Calculated properties

With G₀W₀@r2SCAN, plus r2SCAN's shift by spin-orbit coupling, we obtain for Ba$_3$Ta$_2$Se$_9$ [#14] (after r2SCAN+rVV10 structural relaxation) a theoretical least direct gap of 2.26 eV. Measurements on Ba3Ta2Se9 (P21/c) find a band gap of 1.6 eV (monoclinic Ba3TM2Se9 type, powder, 298 K, UV-vis diffuse reflectance).